ordered Sn0.5Ge0.5Bi2Se4, atomically thin sheet, +2% in-plane biaxial strain / BLYP+D3(BJ) (remark: doubtful) / work function: 5.47 eV
RuCaSr2O6 [I4/m], -1.6% biaxial strain parallel to (001) / r2SCAN / strain normal to the (001) plane: 1.133 %
InS [Pnnm], +1.5% uniaxial strain along [001] / PBEsol (remark: doubtful: it relaxed to a cell whose proportions differ from the given one's by over 8%) / hole mass (harmonic mean over directions): 0.304 m_e / energy relative to the unstrained cell: 0.914 meV/atom / uniaxial stress, positive in tension: 0.923 GPa
C14H18Br2N2Pd [P-1] / rVV10 / volume: 10.1 Å³ per atom [measured: volume 10.39 Å³/atom (100 K, diffraction)]